In the lab, SrO (Fm-3m) shows a formation enthalpy of -592 kJ/mol (298 K, Kubaschewski thermochemical tables). Within r²SCAN, rock salt SrO is found to have an energy of formation of -2.98 eV/atom. Within HSE, hexagonal sodium zinc antimonide NaZnSb in P6₃mc is found to have an energy of formation of -0.39 eV/atom. tetragonal lithium niobium vanadium fluoride LiNbVF₆ in P4₂nm was studied in r²SCAN+U, where its energy of formation equals -3.03 eV/atom. Within r²SCAN, orthorhombic niobium copper phosphide Nb₅CuP₃ in Amm2 is found to have an energy of formation of -0.72 eV/atom. tetragonal UIrPtAlSi in P4/nmm was studied in r²SCAN, where its energy of formation equals -1.02 eV/atom. rhombohedral sodium cerium selenide NaCeSe₂ in R-3m was studied in GGA-PBE, where its energy of formation equals -1.64 eV/atom. trigonal Ba₃NiRuSbO₉ in P-3m1 was studied in r²SCAN+U, where its energy of formation equals -2.25 eV/atom. cubic nickel palladium oxide Ni₃PdO₄ in Pm-3m was studied in r²SCAN+U, where its energy of formation equals -0.92 eV/atom.